First-principles data

Calculations on LaO₆RbSrW [F-43m, no. 216] with GGA-PBE yield an average volume per atom of 16.1 A^3/atom.
Calculations on Si₂TaTi [P2₁/m, no. 11] with MACE-MPA-0 (machine-learned potential) yield a VRH shear modulus G of 93.98 GPa and a modulus of elasticity (Hill average) of 238.2 GPa.
With PET-OMat-S (machine-learned potential), we obtain for an atomically thin sheet of AlN an average two-dimensional elastic modulus E2D of 106.7 N/m.
Calculations on CGeSi₂ [P3m1, no. 156] (-0.5% (0001) biaxial strain) with PET-OMat-S (machine-learned potential) yield an E_strain of 0.335 meV atom⁻¹ and an average in-plane stress (tensile positive) of -0.682 GPa.
Calculations on Ge₅N₈Sn [R-3m, no. 166] with GGA-PBEsol yield a calculated smallest direct gap of 0.976 eV.
Calculations on CoNiSi₄ [C2/m, no. 12] (uniaxially strained by +3% along [001]) with DFT-LDA yield a DOS near EF (about ±0.4 eV) of 0.208 states/eV per atom.
With SevenNet-0 (machine-learned potential), we obtain for Cd₂Se₃Sn [P-3m1, no. 164] an average volume per atom of 25.1 A^3/atom.
With PBE+U, we obtain for F₇MnNa₄ [I-4m2, no. 119] a calculated k-mesh bandgap (can be wider than the actual bandgap, values under 0.1 eV given as 0) of 1.85 eV.
With GGA-PBE, we obtain for BiCr₂O₆P [R3, no. 146] (remark: not the ground state) a density ρ of 5.835 g/cm^3, an average nearest-neighbor distance ⟨dNN⟩ of 1.820 angstrom, a cell length a of 5.294 angstrom, a cell length c of 15.48 angstrom and an average distance from the P site to its 6 nearest neighbors of 2.222 angstrom.
With PET-OMat-S (machine-learned potential), we obtain for Co₃Pd [P-6m2, no. 187] a VRH shear modulus G of 81.91 GPa, a modulus of elasticity (Hill average) of 213.2 GPa, an elastic stiffness coefficient c11 of 302.5 GPa, an elastic stiffness coefficient c12 of 135.8 GPa, an elastic stiffness coefficient c13 of 103.7 GPa and an elastic stiffness coefficient c33 of 318.7 GPa.
With PET-OMAD-S+D3(BJ) (machine-learned potential), we obtain for willemite-II Si3N4 [I-43d] an average volume per atom of 9.5 A^3/atom. Experiment gives Si3N4 (P63/m) a volume of 10.40 Å³/atom (295 K, diffraction).
Calculations on PbSi2C3 [Imm2] with WC yield a conduction-band effective mass of 0.30 m₀.
With SevenNet-l3i5 (machine-learned potential), we obtain for AsNi₂PZn₂ [P4mm, no. 99] an E_form of -0.11 eV atom⁻¹.
With GGA-PBEsol, we obtain for LiMo₂NaO₄ [C2/m, no. 12] (+0.8% (100) biaxial strain) a DOS near EF (about ±0.2 eV) of 0.116 states/eV per atom, an E_strain of 1.485 meV atom⁻¹ and an average in-plane stress (tensile positive) of 3.376 GPa.
With DFT-LDA, we obtain for HfO₆SnSr₂ [I4/m, no. 87] (uniaxially strained by +2% along [110]) a cell length c of 8.118 angstrom, a density ρ of 7.196 g/cm^3, an average nearest-neighbor distance ⟨dNN⟩ of 2.146 angstrom, a shortest O–neighbor distance in the first coordination shell of 2.026 angstrom and a mean strain normal to the load axis of -0.404 %.
With GGA-PBEsol, we obtain for MoRu₆W [P-6m2, no. 187] (-2% (0001) biaxial strain) a cell length a of 5.332 angstrom, a cell length c of 4.372 angstrom, a density ρ of 13.67 g/cm^3, an average nearest-neighbor distance ⟨dNN⟩ of 2.659 angstrom, a shortest Ru–neighbor distance in the first coordination shell of 2.652 angstrom and a longest center-to-vertex distance in the Ru coordination polyhedron of 2.680 angstrom.
With GGA-PBE, we obtain for Nb4N5 [I4/m] a DOS near EF (about ±0.2 eV) of 0.214 states/eV per atom.
Calculations on Al₂InO₆Sc [P2₁/c, no. 14] (+0.5% (001) biaxial strain) with DFT-LDA yield a calculated smallest direct gap of 1.788 eV.
Calculations on rock-salt AgCl [Fm-3m, no. 225] with GGA-PBEsol yield an E_form of -0.43 eV atom⁻¹. As measured, AgCl (Fm-3m) has a formation enthalpy of -127 kJ/mol (cubic, 298 K).
With GGA-PBE, we obtain for fcc Al a DOS near EF (about ±0.2 eV) of 0.383 states/eV per atom, a Fermi-surface average of vF of 14.92 10⁵ m/s, a VRH shear modulus G of 33.23 GPa, a modulus of elasticity (Hill average) of 87.25 GPa, an elastic stiffness coefficient c11 of 117.8 GPa and an elastic stiffness coefficient c12 of 57.57 GPa. As measured, Al (Fm-3m) has a shear modulus of 26 GPa (bulk), a Young's modulus of 70 GPa (bulk), a C11 of 105.6 GPa (single crystal, 298 K) and a C12 of 62.2 GPa (cubic, single crystal).
With DFT-LDA, we obtain for AlBi₂FeO₆ [R3, no. 146] (remark: not the ground state; doubtful) a hole conductivity effective mass (directional harmonic mean) of 4.313 m₀.
With GGA-PBE, we obtain for B₂CoNi [P4/mmm, no. 123] an average volume per atom of 7.8 A^3/atom.
Calculations on Ru7Rh [Amm2] with GFN1-xTB (tight binding) yield an average volume per atom of 14.1 A^3/atom.
Calculations on NiAgIn3 [P3m1] (+0.5% biaxial strain in the (10-10) plane) with GGA-PBE yield a DOS near EF (about ±0.2 eV) of 0.292 states/eV per atom, an E_strain of 0.344 meV atom⁻¹ and an average in-plane stress (tensile positive) of 0.538 GPa.